formula; symmetry; case; method; remark; result; experimental value
DyOCl; Cmme, #67; -; GGA-PBE; -; largest atomic spin magnetic moment 4.804 Bohr magnetons; DyOCl (tetragonal PbFCl-type, P4/nmm): ordered moment = 10.1 μB (for Dy, 3.5 K, powder neutron diffraction)
Mo2STe3; P-3m1, #164; -2.25% biaxial strain in (0001), no Poisson relaxation; rev-vdW-DF2; -; "average nearest-neighbour interatomic distance 2.618 Å; distance from molybdenum to the closest atom in its first coordination shell 2.438 Å; longest Mo bond length in the first coordination shell 2.719 Å"; -
TiSSe; -; sheet, on the lattice of SnSSe; HSE06+SOC; doubtful; EA 5.16 eV; -
Ag; Im-3m; -; GGA-PBEsol; -; volume per atom 17.1 Å³/atom; Ag (Fm-3m): volume = 17.05 Å³/atom (293 K, diffraction)
InGaS2; P-3m1, #164; (0001) in-plane biaxial strain of -0.75%; PBE+D3(BJ); -; volume per atom 23.6 Å³/atom; -
Fe4Pt; I4/mmm, #139; -; LDA; -; "D(E) averaged from about 0.2 eV below to about 0.2 eV above EF 1.157 states/eV per atom; spin polarization around the Fermi energy -40.53 %; largest atomic spin magnetic moment 2.686 Bohr magnetons"; -
beta-Si3N4; -; uniaxial [1-100] strain of +3.6%; GFN1-xTB (tight binding); -; volume per atom 11.5 Å³/atom; unstrained Si3N4 (P63/m): volume = 10.40 Å³/atom (295 K, diffraction)
Cr2PtSe2Te4; P3m1, #156; -; GGA-PBEsol; -; calculated bandgap energy 0.00 eV; -